La3Y3PSb5 (P1)
functional: DFT-r2SCAN
theoretical Eg: 0.00 eV

La4RhAg3 (Pmm2)
functional: HISS
theoretical Eg: 0.00 eV

MgCd2Zn2S5(010) (Cm), 3.9 Å slab
functional: DFT-HSE06
theoretical Eg: 3.67 eV

SrMgSe2 (R-3m)
functional: TASK
theoretical Eg: 3.73 eV

ScNi3Ga2(10-10) (P63/mmc), 3.5 Å slab
functional: DFT-HSE06
theoretical Eg: 0.00 eV

Y2OS2 (P21/c), (001) surface, 6.7 Å film
functional: DFT-PBEsol
theoretical Eg: 2.39 eV

Mg2PtSn(110) (P4/mmm), 6.6 Å slab
functional: DFT-HSE06
theoretical Eg: 0.00 eV

rutile SnO2 (P42/mnm)
functional: DFT-PBEsol
theoretical Eg: 0.92 eV
experimental value: band gap = 3.7 eV (rutile, 0 K)

Mg4ZnGa, (110)-oriented slab, slab thickness of about 12 Å
functional: DFT-PBEsol
theoretical Eg: 0.00 eV

HfCrP (P-62m)
functional: MGGAC
theoretical Eg: 0.00 eV

Ba2Ag2HfS5 (P-1)
functional: PBE0
theoretical Eg: 1.78 eV

MgTe (Cmc21)
functional: GW (G₀W₀@r²SCAN)
theoretical Eg: 4.02 eV
experimental value: MgTe (F-43m): band gap = 3.6 eV

Fr2Na3Br5(010) (C2/m), 9.3 Å slab
functional: DFT-HSE06
theoretical Eg: 4.77 eV

Cs2Pt3Te4(110) (Fmmm), 9.0 Å slab
functional: DFT-PBEsol
theoretical Eg: 0.00 eV

Cr4Fe(100) (C2/m), 11.5 Å slab
functional: DFT (LDA)
theoretical Eg: 0.00 eV

Hf2Te, (100)-oriented slab, around 8 angstroms thick, outermost hafnium swapped out for titanium
functional: HISS
theoretical Eg: 0.00 eV